Computed values

## Br$_6$GdLi$_3$ (C2)
r2SCAN+rVV10 results
ρ: 4.22 g/cm3
E$_{hull}$ (compound itself excluded from the hull): 16 meV/atom
crystal binding energy relative to isolated atoms: 3.68 eV/atom

## RbC8I (Imm2)
rev-vdW-DF2 results
heat of formation: -0.25 eV/atom

## AuTeTl (P6$_3$/mmc)
r2SCAN+rVV10 results
heat of formation: -0.19 eV/atom

## Hg$_3$N$_2$ (R$\bar{3}$m)
r2SCAN+D4 results
heat of formation: 0.81 eV/atom
experiment: Hg3N2 (phase not stated): formation enthalpy 16 kJ/mol, or 0.033 eV/atom (298 K)

## orthorhombic MnNaO$_2$
r2SCAN+rVV10 results
heat of formation: -2.11 eV/atom

## ZrMn2FePt4 (P4/mmm)
r²SCAN results
ρ: 14.08 g/cm3
crystal binding energy relative to isolated atoms: 5.71 eV/atom
electronic DOS g(E$_F$): 0.398 per eV per atom

## IrAsTe (P213)
r²SCAN results
mean atomic volume: 19.9 Å3/atom

## KTe (P6$_3$/mmc)
r²SCAN results
mean atomic volume: 42.1 Å3/atom
experiment: volume 42.70 Å³/atom (diffraction)

## AgCu$_3$I$_4$ (P$\bar{4}$3m)
HSE results
computed bandgap: 2.74 eV

## KPd$_4$S$_8$ (P$\bar{1}$)
the learned potential PET-MAD, at its own relaxed structure and not DFT's results
MLIP equilibrium volume V$_0$: 26.41 Å3/atom
formation energy after relaxation with a machine-learned potential only: -0.477 eV/atom
E$_{hull}$ (ML potential only, no DFT relaxation): 20 meV/atom

## In2S3 (R-3c)
r²SCAN results
computed smallest direct gap: 1.24 eV
experiment: In2S3 (β, tetragonal, spinel type, I41/amd): smallest direct gap 2.03 eV

## BiBr$_3$Cs$_4$ (C2/m)
HSE06+D3 results
computed smallest direct gap: 1.06 eV
ρ: 5.01 g/cm3
E$_{hull}$ (compound itself excluded from the hull): 46 meV/atom